Calculated properties

When Se (C2/m) is calculated with vdW-DF2, the volume is 33 Å³/atom. Measurements on Se (P21/c) find a volume of 30.28 Å³/atom (diffraction).
We ran GFN1-xTB (tight binding) on TiO (P-6m2) and found that its volume is 10 Å³/atom. Experiment gives TiO (Fm-3m) a volume of 9.11 Å³/atom (diffraction).
We ran HSE06 on cubic BaSrRhNiO₆ (F4̄3m, No. 216) and found that its volume is 12 Å³/atom.
We ran LDA on trigonal MgCdSSe (P3m1, No. 156) ((0001) biaxial strain, ε = -1%) and found that its volume is 24 Å³/atom.
We ran vdW-DF3-opt2 on tetragonal Zr₃Sc₂Zn (P4/mmm, No. 123) and found that its volume is 21 Å³/atom.
When In4NSb3 (P3m1) is calculated with r2SCAN, the volume is 30 Å³/atom.
We ran PBEsol on Ti5SnIn2O2 (I4/mmm) and found that its volume is 16 Å³/atom.
We ran r2SCAN on YP5 (P21/m) and found that its volume is 20 Å³/atom.
When IrPd3Cu4 (P4/mmm) is calculated with MACE-MPA-0 (machine-learned potential), the volume is 14 Å³/atom.
We ran HSEsol on hexagonal TaAu₂Al (P6₃/mmc, No. 194) and found that its volume is 17 Å³/atom.
When tetragonal Mn₄Pd₃Ni (P4/mmm, No. 123) is calculated with HSE06, the volume is 15 Å³/atom.
We ran r2SCAN-L on hexagonal Ta₄GeC₂P (P6̄m2, No. 187) and found that its volume is 14 Å³/atom.